Calculated properties

r2SCAN+D3(BJ) predicts that LiHgBr3 (C2/m) has an electron effective mass m* of 0.41 m_0.
TASK predicts that Sr2SCl2 (P-3m1) has an electron effective mass m* of 0.66 m_0.
HSE06 predicts that the Ir-Pt compound Ir₂Pt (Immm) (on the lattice of Ir2Ni) has an electronic DOS in a window of about ±0.2 eV centered on the Fermi energy of 0.728 states/eV per atom and a mean Fermi velocity ⟨vF⟩ of 6.562 10⁵ m/s.
PBEsol gives lithium barium copper antimonide (LiBa₂CuSb₂) (P6̄m2) a computed energy band gap of 0.26 eV.
LDA gives chalcopyrite ZnGeAs2 (I-42d) (remark: without LO-TO splitting) an ω_max(Γ) of 277 cm-1. In the lab, ZnGeAs2 (I-42d) shows a highest zone-centre phonon of 276 cm⁻¹ (room-temperature micro-Raman).
LDA gives Cd₂MgSSe₂ (Immm) an atomic volume of 20.6 Å³/atom.
rVV10 predicts that MgTe (R-3m) (-2% uniaxial strain along [11-20]) (remark: without LO-TO splitting) has an ω_max(Γ) of 249 cm-1.
PBEsol gives Ba₆Se₃TeS₂ (C2/m) (-3% biaxial strain in the (001) plane) a minimum optical phonon frequency ω_min at the Γ point (imaginary modes negative) of 46.89 cm-1, a mean clamped-ion dielectric constant of 5.677 and a zero-frequency electronic refractive index (directional average) of 2.383.
LDA predicts that the Co-Ni-Al compound CoNiAl₄ (P4/mmm) has an atomic volume of 14.4 Å³/atom.
HSE06 gives SnSr₃Li₄GeN₆ (Cm) a calculated density of 4.598 g/cm3, an average nearest-neighbour interatomic distance of 2.075 Å, a cell parameter a of 6.146 Å, a length of lattice vector b of 10.40 Å, a lattice parameter c of 6.401 Å and a conventional unit-cell parameter β of 92.72 °.
PET-MAD-S 1.6+D3(BJ) (machine-learned potential) predicts that GeSi4C5 (I-4m2) has a ΔHf of -0.22 eV atom⁻¹.
HSE06 gives Cu₂MgSiSe₄ (I4̄2m) a computed energy band gap of 2.01 eV.